## wurtzite GaAs (P63mc)
HSE results
theoretical band gap E_g: 1.0 eV
experiment: GaAs (zincblende, F-43m): band gap = 1.43 eV

## HgAuNa (P-6m2)
GGA-PBEsol results
theoretical band gap E_g: 0.0 eV

## Fe6PtGe (P4/mmm), -2.4% uniaxial strain along [001]
r²SCAN results
theoretical band gap E_g: 0.0 eV

## SnZrCa2O6 (P4/mmm)
GW (G0W0 from PBE) results
theoretical band gap E_g: 4.1 eV

## Sn3Ti2S5Se5 (P3m1)
HSE results
theoretical band gap E_g: 0.7 eV

## YCl3, sheet
PBE0@PBE results
theoretical band gap E_g: 7.5 eV

## MgHfCs2Br6 (P-3m1)
WC results
remark: doubtful: so small a gap may close between the k-points
theoretical band gap E_g: 0.0 eV

## HgNa2I4 (I-4), -2% biaxial strain in the (001) plane
GGA-PBE results
theoretical band gap E_g: 2.3 eV

## MoWS2Se2, freestanding sheet, +0.75% biaxial strain in its plane
HSE06@PBE results
theoretical band gap E_g: 1.9 eV

## Ruddlesden-Popper Sr2TiO4 (I4/mmm)
GW (G0W0 from PBE) results
theoretical band gap E_g: 3.8 eV
experiment: band gap = 3.33 eV (Ruddlesden-Popper n=1 layered perovskite, tetragonal, powder, UV-Vis diffuse reflectance)

## Fe2Ni (P-3m1), +0.75% biaxial strain in the (10-10) plane
GGA-PBEsol results
theoretical band gap E_g: 0.0 eV

## Ga2InAs2Sb (Imm2), -2% biaxial strain in the (001) plane
LDA results
theoretical band gap E_g: 0.0 eV

## TaNb5C6 (P-6m2)
optB88-vdW results
theoretical band gap E_g: 0.0 eV

## cubic ZrCaO3
HSE06@PBE results
theoretical band gap E_g: 5.3 eV

## half-Heusler ScPdSb (F-43m)
GW (G0W0 from PBE) results
theoretical band gap E_g: 0.5 eV
experiment: band gap = 0.23 eV

## ordered Sn0.375Ge0.625 (Pm), +4.5% shear strain between [100] and [010]
PBEsol0 results
theoretical band gap E_g: 1.1 eV

## TlGaSSe, sheet
HSE results
theoretical band gap E_g: 1.2 eV

## Mn2InSb (P-6m2)
GGA-PBE results
theoretical band gap E_g: 0.0 eV

## ordered PtGe0.25Si0.75 (Cmc21), -1% biaxial strain in the (001) plane
GGA-PBE results
theoretical band gap E_g: 0.0 eV

## ordered W0.5Mo0.5Se2 (P-6m2), -0.8% biaxial strain in the (0001) plane
PBEsol0 results
theoretical band gap E_g: 2.1 eV
experiment: W0.5Mo0.5Se2 (monolayer, P63/mmc): optical gap = 1.57 eV (monolayer, 300 K, photoluminescence)

## LuScTa2O8 (P2)
r2SCAN0 results
theoretical band gap E_g: 6.9 eV

## WSnO5 (Amm2)
optB88-vdW results
theoretical band gap E_g: 0.0 eV

## hafnon (HfSiO4), +2.4% uniaxial strain along [100]
HSE06@PBE results
theoretical band gap E_g: 7.2 eV
experiment: unstrained HfSiO4 (amorphous): band gap = 6.0 eV

## Sn2Cs2Cl3Br3 (P-4m2), +2.4% uniaxial strain along [100]
HSE06@PBE results
theoretical band gap E_g: 1.4 eV
experiment: unstrained CsSnCl1.5Br1.5 (alloy, Pm-3m): band gap = 2.26 eV (diffuse reflectance)

## SiAl7 (P4/mmm)
WC results
theoretical band gap E_g: 0.0 eV

## TiHfSn2O6 (Amm2), +2.4% uniaxial strain along [001], other dimensions held
LAK results
theoretical band gap E_g: 2.4 eV

## In7P4As3 (R3m)
GGA-PBE results
theoretical band gap E_g: 0.0 eV

## Sn2V3Nb3 (R32), +1.6% biaxial strain in the (0001) plane
WC results
theoretical band gap E_g: 0.0 eV

## CuAu-ordered In0.5Ga0.5P
GGA-PBE results
theoretical band gap E_g: 0.7 eV
experiment: In0.5Ga0.5P (phase not stated): band gap = 1.83 eV (p-type layer in tandem cell)

## BN (P-6m2)
GW (G0W0 from PBE) results
theoretical band gap E_g: 6.0 eV
experiment: optical gap = 6.04 eV (deep-UV cryogenic micro-photoluminescence of the exciton)

## Sr2PH (P3m1)
vdW-DF-cx results
theoretical band gap E_g: 1.7 eV

## Re2HfMoS4Se4, sheet
LDA results
theoretical band gap E_g: 0.7 eV